First-principles data

TM predicts that ordered Ba₀.₅Sr₀.₅NbO₃ in Fm3̄m, #225 (under 5 GPa pressure) has a volume per atom of 13 A^3/atom.
HSE06 predicts that Na2CN2 in C2/m has a volume per atom of 13 A^3/atom.
PET-OMat-S+D3(BJ) (machine-learned potential) gives CsAgMgTe₂ in I4̄m2, #119 a volume per atom of 32 A^3/atom.
SevenNet-0 (machine-learned potential) predicts that ZrInSn in Cmcm, #63 has a volume per atom of 23 A^3/atom.
r2SCAN predicts that K₂RuZnC₆N₆ in Fm3̄m, #225 has a volume per atom of 18 A^3/atom.
PET-OMAD-S (machine-learned potential) predicts that AgGa3As2Te2 in P-4m2 has a volume per atom of 26 A^3/atom.
WC predicts that AgTi5 in P-6m2 has a volume per atom of 17 A^3/atom.
r2SCAN gives ordered In₀.₆₂₅Al₀.₃₇₅P₀.₅Sb₀.₅ in R3m, #160 a volume per atom of 28 A^3/atom.
PBEsol+D3 gives zinc-blende HgSe in F-43m (-2% biaxial strain in the (110) plane) a volume per atom of 28 A^3/atom. Experiment gives unstrained HgSe (F-43m) a volume of 28.15 Å³/atom (diffraction).
MACE-MPA-0 (machine-learned potential) gives Zn₂PtO₄ in Cmmm, #65 a volume per atom of 12 A^3/atom.
PBEsol predicts that CsIrS₂ in R3̄m, #166 has a volume per atom of 25 A^3/atom.
vdW-DF3-opt2 gives MgZn4SSe4 in I-4m2 (-2% uniaxial strain along [001]) a volume per atom of 23 A^3/atom.
vdW-DF2 predicts that KYSeS in C2/m, #12 has a volume per atom of 29 A^3/atom.
PET-OMat-S (machine-learned potential) predicts that NiRh₅ in P6̄m2, #187 has a volume per atom of 14 A^3/atom.
HSE06 gives ordered Cu₂ZrSe₂.₅S₀.₅ in Cm, #8 a volume per atom of 21 A^3/atom.
LDA gives AuIn in I41/amd a volume per atom of 19 A^3/atom.